First-principles data

1. CsRb$_2$NbSe$_3$Te (space group Cm), uniaxial [010] strain of +3%, laterally clamped: DFT (LDA) calculated band gap 1.76 eV
2. Pb$_3$SeTe$_2$ (space group Immm): BEEF-vdW calculated band gap 0.75 eV
3. MgScNO (space group P4/mmm), 12 GPa: hybrid DFT (HSE06) calculated lowest direct band-gap energy E$_{dir}$ 1.923 eV
4. Ag2AuSn2 (space group P3m1), on the lattice of Pd2AuSn2: WC average DOS within approximately ±0.2 eV of the Fermi level 0.344 states/eV per atom
5. HfTaIr$_4$Zn$_2$ (space group P4/mmm): optB88-vdW average DOS within approximately ±0.2 eV of the Fermi level 0.268 states/eV per atom
6. Al$_2$Te$_2$S (space group P1): hybrid DFT (HSE06) calculated band gap 2.12 eV
7. Sn$_2$Sb$_2$Te$_5$ (space group P$\bar{3}$m1): hybrid DFT (HSE06) calculated band gap 0.45 eV
8. ordered Sn$_{0.125}$Ge$_{0.125}$Si$_{0.75}$ (space group P$\bar{4}$2m), ε$_{biax}$ = +2.4% in the (001) plane: PET-OMAD-S (machine-learned potential) energy relative to the unstrained structure 8.918 meV atom⁻¹, average in-plane stress (tensile positive) 2.628 GPa
9. CaSc$_2$Se$_4$ (space group I422): HLE17 direction-averaged hole mass m$_h$ (harmonic mean) 1.105 m_0
10. CdI2-type SnSe$_2$, shear strain of +2.25% between the [11$\bar{2}$0] and [0001] directions: TASK calculated lowest direct band-gap energy E$_{dir}$ 1.932 eV; vs observed: unstrained SnSe2 (P-3m1): smallest direct gap 1.62 eV (optical measurement)
11. MgZrIrIn (space group F$\bar{4}$3m), +1.5% uniaxial deformation along [110]: MS2 cell volume per atom 17.8 Å^3/atom
12. In2PbI6 (space group R3): DFT-PBEsol B$_0$ 12 GPa
13. Zn$_3$InAlS$_6$ (space group R3m): PET-OMAD-S+D3(BJ) (machine-learned potential) (remark: without LO-TO splitting) highest optical phonon frequency at Γ 432 cm⁻¹
14. Cu5In (space group P2/m): MACE-MPA-0 (machine-learned potential) cell volume per atom 13.6 Å^3/atom
15. NbRh (space group P4/mmm), +1.6% biaxial strain in the (100) plane: DFT-PBEsol (remark: without LO-TO splitting) highest optical phonon frequency at Γ 208 cm⁻¹
16. SrCaPd2Ga2 (space group P-3m1): DFT-PBEsol lowest q = 0 optical phonon frequency ν$_{opt}$ (minus sign if imaginary) 66.89 cm⁻¹